Calculated properties

Within evGW0@PBEsol, In2O3 [R-3] is found to have a theoretical band gap of 2.47 eV. In experiments on In2O3 (Ia-3), the band gap is 2.8 eV (indirect). the platinum aluminum oxide PtAlO2 [R-3m] was studied in HSE, where its theoretical band gap equals 0.00 eV. Within TASK, CuAlSTe [Cc] (+1% biaxial strain in the (001) plane) is found to have a theoretical band gap of 2.26 eV. Within DD-r²SCANH, wurtzite-stannite CdCu2S4Si is found to have a theoretical band gap of 2.41 eV. Experiment gives it an optical gap of 2.52 eV (at an unstated temperature, by diffuse reflectance spectroscopy). Within GGA-PBEsol, Hg4ZnS5 [I-4m2] (+0.5% uniaxial strain along [100]) is found to have a theoretical band gap of 0.00 eV. Hf3TiP4 [P3m1] was studied in PBEsol+SOC, where its theoretical band gap equals 0.00 eV. Within HSE, intermetallic CrFe2Ir9 [P-3m1] is found to have a theoretical band gap of 0.00 eV. Within r²SCAN, the scandium copper silicide ScCuSi [P63/mmc] (-0.8% biaxial strain in the (0001) plane) is found to have a theoretical band gap of 0.00 eV. SSeZr3 [Cmcm] was studied in HSE06+D3(BJ), where its theoretical band gap equals 0.00 eV. intermetallic Li2RhIn [F-43m] (on the lattice of Li2AgIn) was studied in HISS, where its theoretical band gap equals 0.00 eV. intermetallic Zr3V2Zn [P4/mmm] (on the lattice of Zr3Ti2Zn) was studied in HSE, where its theoretical band gap equals 0.00 eV. spinel CdIn2O4 [Fd-3m] (+2.4% biaxial strain in the (111) plane) was studied in DD-RSH-CAM, where its theoretical band gap equals 3.43 eV. Au2Ca2PSb [P3m1] was studied in HSE, where its theoretical band gap equals 0.00 eV. Within mBJ, the sodium iron sulfide NaFeS3 [R-3] (-1% biaxial strain in the (0001) plane) is found to have a theoretical band gap of 0.00 eV. Y2OS2 [Cmc21] was studied in HISS, where its theoretical band gap equals 3.71 eV. Be4O7Se [F-43m] was studied in B1WC, where its theoretical band gap equals 1.70 eV.